DFT results

ScInO3 [R3c] / DFT (LDA) / B0: 189 GPa
TaAs [I41md] / DFT (r2SCAN) / B0: 188 GPa
P2S3 [C2/m] / PBE+D3(BJ) / B0: 28 GPa
YCd3 [Fm-3m] / DFT-PBEsol / B0: 69 GPa
LaN [Fm-3m], with the lattice vectors of TmN / DFT-PBE / B0: 295 GPa; vs expt.: LaN (rocksalt (B1), Fm-3m): bulk modulus 135 GPa (powder, 300 K, high-pressure XRD)
Hf2TaC2N [P-3m1] / MACE-MPA-0 (machine-learned potential) / B0: 302 GPa
RuCoB2 [P21/m] / MACE-MPA-0 (machine-learned potential) / B0: 323 GPa
zinc-blende GaSb [F-43m] / DFT-PBEsol / B0: 52 GPa; vs expt.: bulk modulus 57 GPa (zincblende)